| Formula | Symmetry | Case | Theory | Theoretical electronic band gap [eV] | expt. |
|---|---|---|---|---|---|
| ordered InAs0.6Sb0.4 | C2/m | (001) surface, 13.1 Å film | HSE06 | 0.00 | InAs0.6Sb0.4 (random alloy without CuPt ordering, F-43m): band gap 0.12 eV (film, 13 K, photoluminescence) |
| NbSiC2 | Pmn21 | - | HISS | 0.00 | - |
| NaCuCd4In2S8 | Amm2 | - | HSE06 | 1.73 | - |
| ScAu2Al | Fm-3m | (110) surface, 4.6 Å film | r2SCAN+D3(BJ) | 0.00 | bulk ScAu2Al (Fm-3m): band gap 0 eV (a metal, no gap) |
| NbSn3S8 | P2/m | sheet, 1 layer | HSEsol | 0.00 | - |
| Sr3Au4Al2 | C2/m | (010) surface, 9.1 Å film | LDA | 0.00 | - |
| B1 indium mononitride | - | - | HSE06 | 1.07 | InN (P63mc): band gap 0.67 eV |
| TiRuIrAl | F-43m | (110) surface, 10.7 Å film | HSE06 | 0.00 | - |
| CsPbAs | R3m | - | HISS | 0.76 | - |
| Fe2Pt2Ni5 | - | (100) thin film, about 12 Å thick (on the ordered crystal's own axes), with Co for the outermost Ni | HSE06 | 0.00 | - |
| Ba3As2Sb | P-62m | - | r2SCANh | 0.89 | - |
| TiNb2Ru3 | P4/mmm | (110) surface, 6.4 Å film | PBEsol | 0.00 | - |
| SrMg2PtIn | I4mm | (100) surface, 6.6 Å film | HSE06 | 0.00 | - |
| Ti3TaRu4 | P4/mmm | (110) surface, 10.9 Å film | r2SCAN | 0.00 | - |
| TaPt2S3Se3 | Cm | two-dimensional structure, 1 layer | HSE06+D3(BJ) | 0.00 | - |
| Ni2Se3 | R-3c | (0001) surface, 13.0 Å film | HSE06 | 0.00 | - |
| Ca2RuH6 | Fm-3m | - | HSE06 | 3.91 | - |
| HfNbCN | P3m1 | (11-20) surface, 4.7 Å film | PBEsol | 0.00 | - |
| Cd3Zn2S3Se2 | Imm2 | (100) surface, 6.0 Å film | HSE06 | 2.39 | - |
| TmCo2Ge2 | I4/mmm | - | HSE06 | 0.00 | - |
| Ca2Pd6Si | R-3m | (0001) surface, 10.1 Å film | PBEsol | 0.00 | - |
| Ba2SrTaO6 | C2/m | (010) surface, 12.1 Å film | r2SCAN | 0.00 | - |
| Ir3Rh2Cu2 | Imm2 | - | HSE06 | 0.00 | - |
| Y5Te | - | (110) film, about 13 Å thick | vdW-DF-cx | 0.00 | - |